DFT results

an independent-particle absorption spectrum (r2SCAN+U, shifted to HSE06's gap) run on CrVO4-type TiPO4 [Cmcm], gap: HSE06, wavelength: 193, thickness: 500 finished: calculated blueshift of the optical absorption onset from the electronic band gap = 0.21 eV, n(193 nm) = 1.94, double refraction for 193 nm light = 0.315
an independent-particle absorption spectrum (r2SCAN, shifted to HSE06's gap) run on hexagonal LuZn3P3 [P6_3/mmc], gap: HSE06, wavelength: 589, thickness: 500 finished: calculated blueshift of the optical absorption onset from the electronic band gap = 1.30 eV, n(589 nm) = 3.84, double refraction for 589 nm light = 0.022
an independent-particle absorption spectrum (r2SCAN, shifted to HSE06's gap) run on tetragonal BeSnP2 [I-42d] finished: calculated blueshift of the optical absorption onset from the electronic band gap = 0.98 eV, double refraction for 589 nm light = 0.176, n(589 nm) = 3.43
an independent-particle absorption spectrum (r2SCAN, shifted to G0W0's gap) run on monoclinic Ca3MoO6 [P2_1/c] finished: calculated blueshift of the optical absorption onset from the electronic band gap = 0.27 eV, double refraction for 589 nm light = 0.039, n(589 nm) = 2.14
an independent-particle absorption spectrum (r2SCAN, shifted to HSE06's gap) run on AlTa2O6 [P42/mnm], gap: HSE06, wavelength: 589, thickness: 500 finished: calculated blueshift of the optical absorption onset from the electronic band gap = 0.07 eV, n(589 nm) = 1.88, double refraction for 589 nm light = 0.138
r2SCAN+U run on orthorhombic CaMnSnO4 [Pmc2_1], gap: own, wavelength: 589, thickness: 50 finished: calculated blueshift of the optical absorption onset from the electronic band gap = 1.12 eV, calculated Kane energy at the minimum direct band gap = 0.02 eV, n(589 nm) = 2.11, double refraction for 589 nm light = 0.018
an independent-particle absorption spectrum (r2SCAN, shifted to HSE06's gap) run on tetragonal Lu2TeO6 [P4_2/mnm] finished: calculated blueshift of the optical absorption onset from the electronic band gap = 0.32 eV, double refraction for 589 nm light = 0.084, n(589 nm) = 1.95
an independent-particle absorption spectrum (r2SCAN, shifted to HSE06's gap) run on Mn4Ta2O9 [P-3c1] finished: calculated blueshift of the optical absorption onset from the electronic band gap = 0.06 eV, double refraction for 589 nm light = 0.096, n(589 nm) = 2.17
r2SCAN+U run on xanthiosite (Ni3(AsO4)2) [P2_1/c], gap: own, wavelength: 589, thickness: 50 finished: calculated blueshift of the optical absorption onset from the electronic band gap = 0.67 eV, calculated Kane energy at the minimum direct band gap = 0.03 eV, n(589 nm) = 2.05, double refraction for 589 nm light = 0.064
an independent-particle absorption spectrum (r2SCAN, shifted to HSE06's gap) run on orthorhombic Zn2GaO2N [Cmc2_1] finished: calculated blueshift of the optical absorption onset from the electronic band gap = 0.02 eV, double refraction for 589 nm light = 0.028, n(589 nm) = 2.13
an independent-particle absorption spectrum (r2SCAN, shifted to HSE06's gap) run on Rb2SbF5 [Cmcm], gap: HSE06, wavelength: 589, thickness: 500 finished: calculated blueshift of the optical absorption onset from the electronic band gap = 0.07 eV, n(589 nm) = 1.54, double refraction for 589 nm light = 0.056
an independent-particle absorption spectrum (r2SCAN+rVV10, shifted to HSE06's gap) run on α-BaZn2As2 finished: calculated blueshift of the optical absorption onset from the electronic band gap = 0.72 eV, double refraction for 589 nm light = 0.454, n(589 nm) = 4.18
an independent-particle absorption spectrum (r2SCAN, shifted to HSE06's gap) run on 2H-CuScO2 [P6_3/mmc], gap: HSE06, wavelength: 589, thickness: 500 finished: calculated blueshift of the optical absorption onset from the electronic band gap = 0.08 eV, n(589 nm) = 2.30, double refraction for 589 nm light = 0.205
an independent-particle absorption spectrum (r2SCAN, shifted to HSE06's gap) run on rhombohedral NdSb3Te6 [R-3m] (remark: 4f levels left out) finished: calculated blueshift of the optical absorption onset from the electronic band gap = 0.30 eV, double refraction for 589 nm light = 0.787, n(589 nm) = 5.41
an independent-particle absorption spectrum (r2SCAN, shifted to HSE06's gap) run on monoclinic SrCaYBiO6 [P2_1] finished: calculated blueshift of the optical absorption onset from the electronic band gap = 0.32 eV, double refraction for 589 nm light = 0.015, n(589 nm) = 2.03
an independent-particle absorption spectrum (r2SCAN, shifted to G0W0's gap) run on orthorhombic MgScO(BO3) [Pnma], gap: G0W0, wavelength: 589, thickness: 500 finished: calculated blueshift of the optical absorption onset from the electronic band gap = 0.12 eV, n(589 nm) = 1.72, double refraction for 589 nm light = 0.015
an independent-particle absorption spectrum (r2SCAN, shifted to G0W0's gap) run on tetragonal AuInSe2 [I-42m], gap: G0W0, wavelength: 248, thickness: 500 finished: calculated blueshift of the optical absorption onset from the electronic band gap = 0.37 eV, n(248 nm) = 2.98, double refraction for 248 nm light = 0.140
an independent-particle absorption spectrum (r2SCAN, shifted to HSE06's gap) run on orthorhombic RaTiO3 [Amm2] finished: calculated blueshift of the optical absorption onset from the electronic band gap = 0.49 eV, double refraction for 589 nm light = 0.110, n(589 nm) = 2.22
an independent-particle absorption spectrum (r2SCAN, shifted to HSE06's gap) run on MgHfN2 [I41/amd] finished: calculated blueshift of the optical absorption onset from the electronic band gap = 1.19 eV, double refraction for 589 nm light = 0.063, n(589 nm) = 2.78
an independent-particle absorption spectrum (r2SCAN, shifted to HSE06's gap) run on Na3Ag3W2O6F6 [R-3] finished: calculated blueshift of the optical absorption onset from the electronic band gap = 0.39 eV, double refraction for 589 nm light = 0.174, n(589 nm) = 1.90
an independent-particle absorption spectrum (r2SCAN, shifted to HSE06's gap) run on triclinic Hf7ZrO16 [P1], gap: HSE06, wavelength: 532, thickness: 500 finished: calculated blueshift of the optical absorption onset from the electronic band gap = 0.30 eV, n(532 nm) = 2.14, double refraction for 532 nm light = 0.055
an independent-particle absorption spectrum (r2SCAN, shifted to HSE06's gap) run on AgZn2InTe4 [I-42m] finished: calculated blueshift of the optical absorption onset from the electronic band gap = 0.07 eV, double refraction for 589 nm light = 0.032, n(589 nm) = 3.26
an independent-particle absorption spectrum (r2SCAN+U, shifted to HSE06's gap) run on orthorhombic YBiCr2O8 [F222], gap: HSE06, wavelength: 193, thickness: 500 finished: calculated blueshift of the optical absorption onset from the electronic band gap = 0.04 eV, n(193 nm) = 2.64, double refraction for 193 nm light = 0.412
an independent-particle absorption spectrum (r2SCAN, shifted to HSE06's gap) run on monoclinic Li2TiTeO6 [P2/c] finished: calculated blueshift of the optical absorption onset from the electronic band gap = 0.39 eV, double refraction for 589 nm light = 0.175, n(589 nm) = 2.02
an independent-particle absorption spectrum (r2SCAN, shifted to HSE06's gap) run on ScAl3N4 [I-42m] finished: calculated blueshift of the optical absorption onset from the electronic band gap = 0.69 eV, double refraction for 589 nm light = 0.001, n(589 nm) = 2.22
an independent-particle absorption spectrum (r2SCAN, shifted to HSE06's gap) run on rhombohedral Cd2SiO4 [R-3], gap: HSE06, wavelength: 589, thickness: 500 finished: calculated blueshift of the optical absorption onset from the electronic band gap = 0.64 eV, n(589 nm) = 1.80, double refraction for 589 nm light = 0.013; vs expt.: Cd2SiO4 (Fddd): size of the birefringence = 0.014 (at 589 nm)
an independent-particle absorption spectrum (r2SCAN, shifted to HSE06's gap) run on rhombohedral BaCa2(AsO4)2 [R-3], gap: HSE06, wavelength: 589, thickness: 500 finished: calculated blueshift of the optical absorption onset from the electronic band gap = 0.15 eV, n(589 nm) = 1.80, double refraction for 589 nm light = 0.004
an independent-particle absorption spectrum (r2SCAN, shifted to HSE06's gap) run on monoclinic CsTeSe3 [P2_1/c] finished: calculated blueshift of the optical absorption onset from the electronic band gap = 0.41 eV, double refraction for 589 nm light = 1.051, n(589 nm) = 3.69
an independent-particle absorption spectrum (r2SCAN, shifted to HSE06's gap) run on tetragonal ZnBeTe2 [P-4m2] finished: calculated blueshift of the optical absorption onset from the electronic band gap = 0.73 eV, double refraction for 589 nm light = 0.029, n(589 nm) = 2.89
an independent-particle absorption spectrum (r2SCAN, shifted to HSE06's gap) run on ilmenite-type CdGeO3 finished: calculated blueshift of the optical absorption onset from the electronic band gap = 0.30 eV, double refraction for 589 nm light = 0.022, n(589 nm) = 2.01
an independent-particle absorption spectrum (r2SCAN, shifted to HSE06's gap) run on Ba2Sr2CaTi5O15 [Pm] finished: calculated blueshift of the optical absorption onset from the electronic band gap = 0.58 eV, double refraction for 589 nm light = 0.054, n(589 nm) = 2.26
an independent-particle absorption spectrum (r2SCAN, shifted to HSE06's gap) run on trirutile-type MgTa2O6 finished: calculated blueshift of the optical absorption onset from the electronic band gap = 0.58 eV, double refraction for 589 nm light = 0.091, n(589 nm) = 2.15; vs expt.: refractive index = 2.07 (in the basal plane, direct focusing in a polarizing microscope)